| Formula | Symmetry | System | expt. | Method | Remark | Result |
|---|---|---|---|---|---|---|
| beta-silver gallate | - | -1% isotropic strain within the (100) plane | unstrained AgGaO2 (Pna21): volume 13.59 Å³/atom (293 K, diffraction) | r2SCAN | - | volume 13.7 Å³ per atom |
| Ni₆Co₂FeMn | P2₁/m | - | - | HISS | - | density of states within about 0.4 eV of the Fermi level 0.188 states/eV per atom; spin polarisation near the Fermi level -10.33 %; largest spin moment on one atom 3.995 μB |
| Co3Ga2 | P4/mmm | - | - | r2SCAN | doubtful | lattice constant a 2.858 Å; lattice constant c 14.18 Å; density 9.069 g/cm³; mean distance to the nearest neighbour 2.455 Å |
| Al₄CoY | Cmcm | - | - | r2SCAN | - | density of states within about 0.4 eV of the Fermi level 0.357 states/eV per atom |
| Sn₃CdS₃Te | R3m | - | - | r2SCAN | - | calculated smallest direct gap 1.798 eV |
| NiAs-type magnesium telluride | P6₃/mmc | +2% axial strain along [112̄0] at fixed cross-section | - | PBEsol | - | mean electron mass 0.28 electron masses |
| Rh₃RuZr₂Hf₂ | Pm | ordered Amm2 structure with 20% unlike-atom pairs | - | HSE06 | doubtful: it includes the strain energy of another functional's geometry | energy relative to the Amm2 order with 40% unlike pairs 34.21 meV/atom |
| AuCa₂O₂Cl | R3̄m | +1% isotropic strain within the (0001) plane | - | LDA | doubtful | hole mass (harmonic mean over directions) 6.385 m_e |
| Sn₂Si₄GeC | Pm | - | - | PET-OMat-S (machine-learned potential) | - | volume 21.3 Å³ per atom |
| CrZn₂S₄ | P1 | - | - | PET-OMat-S (machine-learned potential) | not the ground state; doubtful: it includes the strain energy of another functional's geometry | energy relative to the I-42m order 56.65 meV/atom |
| rock-salt cerium mononitride | - | +1% isotropic strain within the (111) plane | - | PBEsol+D3(BJ)+SOC | - | density of states within about 0.2 eV of the Fermi level 1.685 states/eV per atom; mean Fermi velocity 1.685 10⁵ m/s |
| SrBaNH | Cm | +2% isotropic strain within the (010) plane | - | r2SCAN | - | volume 21.9 Å³ per atom |
| C₂₆H₁₆Te₂ | P2/c | - | - | r2SCAN+D3(BJ) | - | hole mass (harmonic mean over directions) 2.226 m_e |
| PdO₂F₂ | P1̄ | - | - | MS1 | doubtful: it includes the strain energy of another functional's geometry | energy of formation -0.80 eV per atom |
| AlRh₂Nb | Fm3̄m | - | - | MS1 | - | energy of formation -0.71 eV per atom |
| Mg2In4AlZnSn4 | I222 | - | - | mBEEF | doubtful | density of states within about 0.4 eV of the Fermi level 0.357 states/eV per atom |